First-principles data

Compound	Symmetry	Case	Functional	Remark	Result	measured
orthorhombic Al2In2Sr	No. 44	-	PET-OMat-S (machine-learned potential)	without LO-TO splitting	maximum zone-center phonon frequency (no LO-TO splitting) 286 cm-1	-
trigonal Cd2SrAs2(0001) slab	No. 164	7.3 Å thin film	PBE+D3	-	E_vac − E_CBM 3.81 eV	-
orthorhombic AlNaK2As2	No. 72	-	PBE	-	unit-cell parameter a 6.808 Å; b-axis lattice constant 15.11 Å; c-axis length 6.522 Å; D_calc 2.753 g/cm^3; average nearest-neighbor distance 2.891 Å; avg. distance from As to its 2 NNs 2.558 Å	density 2.85 g/cm³ (orthorhombic, X-ray density)
GaAl2N3	Cm	Si substituting for Al (site 2 of 4), 1 in 8	PBEsol	-	computed largest spacing between adjacent energy levels near the Fermi level 2.802 eV; computed electronic gap between occupied and empty levels 0.000 eV	GaAl2N3 (alloy, P63mc): band gap 4.87 eV (film, optical transmittance and reflectance)
tetragonal SnCdNa2S4(001) slab	No. 121	16.4 Å thin film	PBE	-	E_vac − E_CBM 5.46 eV	-
Ga2AlP2As	P3m1	(11-20) surface, 5.9 Å film	HSE06@PBE	-	VBM depth below vacuum 5.82 eV	-
GeSb2SeTe3	-	2D sheet, biaxial strain ε∥ = +1%	PBE	doubtful	VBM depth below vacuum 4.55 eV	-
monoclinic SnGe2STe2(010) slab	No. 8	6.3 Å thin film	LDA	-	E_vac − E_CBM 4.43 eV	-
Si2GeO6	C2	-	PBE	-	excess enthalpy over a mechanical mixture of P3221 SiO2 and P3221 GeO2 11.64 meV/atom	-
HfSeTe	P3m1	sheet, 1 layer	LDA (VWN)	-	electronic DOS in a window of about ±0.2 eV centered on the Fermi energy 0.238 states/eV per atom	-
CdHfO3	R32	-	MACE-MPA-0 (machine-learned potential)	-	volume 13.5 A^3/atom	-
tetragonal Rb2ClI	No. 123	Te dopant on a Cl site (Te_Cl), 1-in-8 replacement	MACE-MPA-0 (machine-learned potential)	-	substitutional energy 2.78 eV	-
trigonal Cd2MgPAs(11-20) slab	No. 156	4.2 Å thin film	revPBE	doubtful: it includes the strain energy of another functional's geometry	specific surface energy 0.37 J m-2	-
tetragonal TiYGe(100) slab	No. 129	4.0 Å thin film	PBEsol	-	electronic DOS in a window of about ±0.2 eV centered on the Fermi energy 1.791 states/eV per atom	-
alpha-PbO2-type SnO2	Pbcn	In substituting for Sn, 1 in 8	HSE06	-	computed largest spacing between adjacent energy levels near the Fermi level 2.077 eV; computed electronic gap between occupied and empty levels 0.000 eV; total magnetic moment per cell 1 μB; largest local spin magnetic moment μ_spin 0.223 μB	SnO2 (Pbcn): band gap 3.74 eV (film, optical transmission)
Ge	-	neutral O interstitial defect (O_i), simulation box of 32 atoms	PBEsol	-	maximum host-atom displacement 0.431 Å	-